Computed values

ordered Sc0.5Al0.5N (Pmmn, orthorhombic) / GW (G0W0 from PBE) / calculated Eg: 2.0 eV
Rb2SiF6 (1 1 0) surface (Fm-3m, cubic), 6.1 Å film / DFT-r2SCAN / calculated Eg: 7.7 eV
Te, (001) surface slab, about 10 Å thick / WC / calculated Eg: 0.0 eV
ordered In0.2Al0.8Sb (11-20) surface (R3m, rhombohedral), 8.9 Å film / DFT-PBE / calculated Eg: 0.8 eV
perovskite MgGeO3 (Pnma), (100) surface, 7.7 Å film / HSE06@PBE / calculated Eg: 3.7 eV; vs expt.: bulk MgGeO3 (Pbca): optical gap 5.68 eV (polycrystal, 295 K, diffuse reflectance)
B3AlP2As2 (Cm), (010) surface, 6.8 Å film / DFT-PBE / calculated Eg: 0.4 eV
Hg3BiSbS2Cl8 (Cm, monoclinic) / rVV10 / calculated Eg: 2.7 eV
rutile-type RuO2 (0 0 1) surface, 6.2 Å film / DFT-r2SCAN / calculated Eg: 0.0 eV; vs expt.: bulk RuO2 (rutile, P42/mnm): band gap 0 eV (metallic, no gap)
CdZn2Se3 (10-10) surface (P63mc, hexagonal), 7.1 Å film / HSE06@PBE / calculated Eg: 2.4 eV
PtAg (11-20) surface (P-6m2, hexagonal), 8.4 Å film / DFT-PBE / calculated Eg: 0.0 eV
zinc-blende GaAs (F-43m), (110) surface, 4.0 Å film / DFT-r2SCAN / calculated Eg: 1.9 eV; vs expt.: bulk GaAs (zincblende, F-43m): band gap 1.4 eV
CuPt-ordered GaP0.5As0.5 (11-20) surface (R3m, rhombohedral), 3.9 Å film / SCAN / calculated Eg: 1.9 eV; vs expt.: bulk GaP0.5As0.5 (alloy, F-43m): band gap 2.0 eV (300 K)
Bi2O2Se (I4/mmm, tetragonal) / PBE0@PBE / calculated Eg: 1.9 eV
SnSi7Ge8 (F-43m) / DFT-HSE06 / calculated Eg: 1.0 eV
ordered Sn0.5Ge0.5Se (Pmc21, orthorhombic), atomically thin sheet, 1 layer / DFT (LDA) / calculated Eg: 1.0 eV
ZnSnO3 (0 0 1) surface (C2/m, monoclinic), 11.8 Å film / PBE+U / calculated Eg: 1.8 eV; vs expt.: ZnSnO3 (phase not stated): band gap 3.5 eV (1e+20 carriers per cm³)
SnO2, (001) surface slab, about 8 Å thick / HSE06+D3(BJ) / calculated Eg: 2.1 eV
HfSSe (P3m1), sheet, 2 layers / PBE+D3(BJ) / calculated Eg: 0.6 eV
Janus SnSSe (P3m1, trigonal), atomically thin sheet, 1 layer / PBE0@PBE / calculated Eg: 2.3 eV; vs expt.: SnSSe (alloy, P-3m1): band gap 1.59 eV (nanostructure, diffuse reflectance)
α-MgH2 (P42/mnm), (001) surface, 4.5 Å film / DFT-r2SCAN / calculated Eg: 3.7 eV
Hf2ZrSe3Te3 (Cm), sheet, 2 layers / DFT-PBE / calculated Eg: 0.0 eV
Ce2NAs, (11-20) surface slab, about 8 Å thick (on the ordered crystal's own axes), with La for the outermost Ce / DFT-r2SCAN / calculated Eg: 0.0 eV
Ga2CS (11-20) surface (R3m, rhombohedral), 10.5 Å film / revPBE+D3(BJ) / calculated Eg: 1.1 eV
CeAsS (P4/nmm), (100) surface, 3.9 Å film / DFT-PBEsol / calculated Eg: 0.0 eV
ordered Mg0.5Zn0.5Cl2 (P2/m, monoclinic) / DFT-HSE06 / calculated Eg: 5.9 eV
Li2HfN2 (10-11) surface (P-3m1, trigonal), 5.0 Å film / PBE0@PBE / calculated Eg: 2.9 eV
SnCrTe3, atomically thin sheet / DFT-HSE06 / calculated Eg: 0.9 eV
ordered AlAs0.5Sb0.5 (11-20) surface (P3m1, trigonal), 6.3 Å film / HSE06@PBE / calculated Eg: 1.1 eV
Zn4SSe2Te (P3m1), (11-20) surface, 6.1 Å film / DFT-PBEsol / calculated Eg: 2.1 eV
ordered Ga0.2Al0.8Sb (Imm2, orthorhombic) / DFT-r2SCAN / calculated Eg: 1.3 eV; vs expt.: Ga0.2Al0.8Sb (alloy, F-43m): band gap 1.49 eV (300 K, cast ingot, p-type 8.6e17 to 2.8e18 cm-3, optical)
Pb2HfSnO6 (Pmm2) / mBJ / calculated Eg: 3.5 eV
CdZnTe2 (I-42d), (110) surface, 11.1 Å film / HSE06@PBE / calculated Eg: 2.2 eV